How well do first-principles methods describe C9H4BrN3S2 (P21/c)?

Volume. Calculations give 12.95 Å³/atom with r2SCAN+D3(BJ), 12.78 Å³/atom with r2SCAN+rVV10, 12.86 Å³/atom with rVV10 and 13.6 Å³/atom with HSE06+D3. Experiment gives 13.59 Å³/atom (293 K, diffraction).